DFT results

| Compound | Space group | System | Functional | Remark | Result | lab value |
|---|---|---|---|---|---|---|
| Cu₃AsTe₄ | I4̄2m | - | PBEsol | - | density of states within about 0.4 eV of the Fermi level 0.423 states/eV per atom | - |
| NaCl-type LuS | - | - | WC | - | density of states within about 0.4 eV of the Fermi level 0.388 states/eV per atom | - |
| FeB | Cmcm | - | HSE06 | - | density of states within about 0.4 eV of the Fermi level 0.294 states/eV per atom; spin polarisation near the Fermi level -9.50 %; largest spin moment on one atom 2.884 μB | FeB (Pnma): ordered moment 1.1 μB (for Fe, 4 K, magnetisation) |
| SrRhGe₃ | I4mm | - | PBEsol | - | density of states within about 0.4 eV of the Fermi level 0.380 states/eV per atom | - |
| Zr₃SnTe₈ | P6₃mc | - | HSE06 | - | density of states within about 0.4 eV of the Fermi level 0.248 states/eV per atom | - |
| CaIrSn3 | I4mm | - | HSEsol | - | density of states within about 0.4 eV of the Fermi level 0.348 states/eV per atom | - |
| YZrMo4 | F-43m | Nb substituting for Zr, 1 in 4 | rev-vdW-DF2 | - | density of states within about 0.4 eV of the Fermi level 0.831 states/eV per atom | - |
| Sr₃ScTa₂O₉ | P3̄m1 | neutral scandium-on-strontium antisite defect (site 1 of 2), 30-atom supercell | r²SCAN | - | density of states within about 0.4 eV of the Fermi level 0.328 states/eV per atom | - |
| Zr₂SeTe₃ | Pm | - | LAK | - | density of states within about 0.4 eV of the Fermi level 0.190 states/eV per atom | - |
| InBP2 | R3m | - | OFR2 | - | density of states within about 0.4 eV of the Fermi level 0.076 states/eV per atom | - |
| L12 MnNi₃ | Pm3̄m | - | r2SCAN+rVV10 | - | density of states within about 0.4 eV of the Fermi level 0.670 states/eV per atom; spin polarisation near the Fermi level -21.46 %; largest spin moment on one atom 3.593 μB | ordered moment 3.18 μB (powder, for Mn, ordered, W = 0.905, neutron diffraction) |
| Ti₆O | P3̄1c | selenium dopant on an oxygen site, 1 out of 6 | r2SCAN+D3(BJ) | - | density of states within about 0.4 eV of the Fermi level 0.759 states/eV per atom | - |
| rutile-type RuO₂ | - | nitrogen dopant on an oxygen site, 25% N doping | LDA | - | density of states within about 0.4 eV of the Fermi level 0.783 states/eV per atom | - |
| PuCl₃ | P6₃/m | - | optPBE-vdW | doubtful | density of states within about 0.4 eV of the Fermi level 1.431 states/eV per atom; spin polarisation near the Fermi level 100 % | - |
| ScNi₉In₂ | C2/m | - | r²SCAN | - | density of states within about 0.4 eV of the Fermi level 0.924 states/eV per atom; spin polarisation near the Fermi level -40.07 %; largest spin moment on one atom 0.480 μB | - |
| U2Ni2In | P4/mbm | Al substituting for In, 1 in 6 | r²SCAN | - | density of states within about 0.4 eV of the Fermi level 1.288 states/eV per atom; net spin moment of the cell 23.4 μB; largest spin moment on one atom 1.979 μB | - |
| Zr₃V₂Ge₃ | P6₃/mcm | neutral vanadium monovacancy, 32-atom supercell | r2SCAN+D3(BJ)-ATM | - | density of states within about 0.4 eV of the Fermi level 0.578 states/eV per atom | - |
| HfPd₂Ag | P4/mmm | tantalum dopant on a hafnium site, 1 out of 8 | r2SCAN+SOC | - | density of states within about 0.4 eV of the Fermi level 0.384 states/eV per atom | - |
| Zr4AuGe | P4/mcc | Al substituting for Ge, 1 in 4 | PBEsol | - | density of states within about 0.4 eV of the Fermi level 1.017 states/eV per atom | - |
| LaRhSiN | P4/nmm | neutral silicon-on-rhodium antisite defect, 32-atom supercell | HISS | - | density of states within about 0.4 eV of the Fermi level 0.238 states/eV per atom | - |
| Ca4Au5In | P4/mmm | - | PBEsol | - | density of states within about 0.4 eV of the Fermi level 0.529 states/eV per atom | - |
| W₃SnS₄Se₄ | Pm | neutral selenium monovacancy (site 1 of 4), 24-atom supercell | rVV10 | - | density of states within about 0.4 eV of the Fermi level 0.213 states/eV per atom | - |
| Ca2Ga2Al5 | P4/mmm | - | HSE06 | - | density of states within about 0.4 eV of the Fermi level 0.274 states/eV per atom | - |
| Ta₃B₂ | P4/mbm | iridium dopant on a tantalum site (6-fold site), 1 out of 18 | HSE06 | - | density of states within about 0.4 eV of the Fermi level 0.211 states/eV per atom | - |
| YScAsSe | R3m | neutral selenium monovacancy, 52-atom supercell | optB86b-vdW | - | density of states within about 0.4 eV of the Fermi level 0.506 states/eV per atom | - |
| SnHf₂MoS₈ | C2/m | neutral sulfur monovacancy (next to 2 Hf and 1 Sn), 24-atom supercell | PBEsol | - | density of states within about 0.4 eV of the Fermi level 0.360 states/eV per atom | - |
| ScHfPt₄Si₂ | Amm2 | - | HSE12s | - | density of states within about 0.4 eV of the Fermi level 0.242 states/eV per atom | - |
| Ti₅Rh₄Pd | P4/mmm | - | PBEsol | - | density of states within about 0.4 eV of the Fermi level 1.144 states/eV per atom | - |
| Ag₂Cu₃ | P4/nmm | zinc dopant on a silver site (13-fold site), 1 out of 16 | BEEF-vdW | - | density of states within about 0.4 eV of the Fermi level 0.302 states/eV per atom | - |
| Y₃RhAl₃Sn₂ | P31m | neutral aluminum-on-yttrium antisite defect, 27-atom supercell | optB88-vdW | - | density of states within about 0.4 eV of the Fermi level 0.381 states/eV per atom | - |
| Ag₂CuSn | Pmmn | indium dopant on a tin site, 25% In doping | SCAN | - | density of states within about 0.4 eV of the Fermi level 0.272 states/eV per atom | - |
| MoCu | P4/mmm | - | rev-vdW-DF2 | - | density of states within about 0.4 eV of the Fermi level 0.670 states/eV per atom | - |